Simulation summary

## zincblende GeSi
PET-MAD-S 1.6 (machine-learned potential) results
volume per atom: 21.4 A^3/atom

## MoNbN2 in P4/mmm
PET-OMat-S (machine-learned potential) results
volume per atom: 10.6 A^3/atom

## NaH in Fm-3m, -1% biaxial strain in the (001) plane
SevenNet-0 (machine-learned potential) results
volume per atom: 13.9 A^3/atom
measured: unstrained NaH (Fm-3m): volume 14.53 Å³/atom (diffraction)

## 8H-CSi in P6₃mc, #186, +1.5% [11-20] uniaxial strain
DFT-PBE results
volume per atom: 10.6 A^3/atom
measured: unstrained CSi (8-layer polytype, P63mc): volume 10.34 Å³/atom (diffraction)

## K2NiF4-type F₄K₂Mg
DFT-PBE results
volume per atom: 15.5 A^3/atom

## Ag, at a pressure of 6 GPa
SCC-DFTB (tight binding) results
volume per atom: 18.3 A^3/atom
measured: Ag (Fm-3m) at ambient pressure: volume 17.06 Å³/atom (diffraction)

## Ge5Sn3 in P3m1, -3.6% uniaxial strain along [0001]
PET-OMat-S (machine-learned potential) results
volume per atom: 27.9 A^3/atom

## CrNaO₂ in C2/m, #12, (001) in-plane biaxial strain of -3%
PET-OMat-S (machine-learned potential) results
remark: doubtful
volume per atom: 10.3 A^3/atom

## Pt2In3Ga in P-4m2, at 3 GPa
DFT-PBEsol results
volume per atom: 20.1 A^3/atom

## Ag₃Ta in Pm-3m, #221, +1.5% [111] uniaxial strain
AM05 results
volume per atom: 17.2 A^3/atom

## Li2Ni3GaO6 in C2
PBE+U results
volume per atom: 9.1 A^3/atom

## O₆SnSr₂Ti in P4/mbm, #127
SevenNet-l3i5 (machine-learned potential) results
volume per atom: 13.0 A^3/atom